Computed values

crystal  space group  system  method  volume per atom [Å³ per atom]  measured
monoclinic BaCo2Ni2O8  #10  -  r2SCAN+U+rVV10  12.9  -
trigonal BrFGa2La5Ni2PtSi3  #164  -  r2SCAN+rVV10  22.4  -
AlHfTe3  P-3m1  no spin  r2SCAN+rVV10  30.2  -
orthorhombic FeLaO3  -  -  r2SCAN+U  12.2  volume = 12.11 Å³/atom (diffraction)
tetragonal Os2Si2Sm  #139  -  r²SCAN  17.1  -
Mn3Al2Ge3O12  Ia-3d  -  r2SCAN+U  10.5  -
Pt6SnBi  Cmcm  -  PBEsol  17.2  -
monoclinic Au3Co2Ta3  #10  -  r²SCAN  16.1  -
trigonal AsS3  #150  -  r2SCAN+rVV10  28.8  -
tetragonal CsPd2Pt4Si4  #139  -  r²SCAN  19.4  -
orthorhombic Ca7O10Sc2  #63  -  r²SCAN  13.1  -
KHg2AlS4  I-42m  -  r2SCAN+rVV10  23.9  -
cubic Ga4Re24Ti  #217  -  r²SCAN  15.1  -
V5Mo2O19  Pm  -  r2SCAN+U  15.2  -
Mo5As2P4  P-6m2  -  r²SCAN  15.5  -
orthorhombic HgMo4Pd  #51  -  r²SCAN  16.2  -